Calculated properties

Formula & Space group & Case & Theory & Remark & Result & measured \\
\hline
trigonal Al3Ga5Se8 & P3m1 & under biaxial strain of -1% in the (0001) plane & r²SCAN+D3(BJ) & - & lattice constant a 3.712 Å; lattice constant c 32.55 Å; density 4.537 g/cm³; mean distance to the nearest neighbour 2.438 Å; shortest distance from Al to its first shell of neighbours 2.429 Å; longest distance from Al to its first shell of neighbours 2.483 Å & - \\
In2GaP2As & P3m1 & - & DFT-PBEsol & - & bulk modulus 66 GPa & - \\
rutile GeO2 & - & under biaxial strain of +2.25% in the (110) plane & MACE-MPA-0 (machine-learned potential) & without LO-TO splitting & top optical phonon 744 cm-1 & unstrained GeO2 (rutile, P42/mnm): highest zone-centre phonon = 870 cm⁻¹ (single crystal, nonpolarized backscattering Raman) \\
rhombohedral Tl4AsF & R-3m & uniaxially strained by +3% along [11-20] & SevenNet-0 (machine-learned potential) & - & volume 28.7 Å³/atom & - \\
orthorhombic CuCoSi2 & Pmn2_1 & under biaxial strain of -1.5% in the (100) plane & MACE-MPA-0 (machine-learned potential) & - & energy relative to the unstrained cell 1.882 meV/atom; mean in-plane stress, positive in tension -1.699 GPa & - \\
orthorhombic WHf3O8 & Amm2 & - & PET-OMat-S (machine-learned potential) & without LO-TO splitting & top optical phonon 652 cm-1 & - \\
tetragonal Sr2BaPAs & P4mm & - & WC & - & calculated smallest direct gap 1.164 eV & - \\
B3 AlSb & - & under biaxial strain of +0.8% in the (001) plane & GW (G₀W₀@PBE) & - & calculated band gap 1.63 eV & unstrained AlSb (zincblende, F-43m): band gap = 1.6 eV (0 K) \\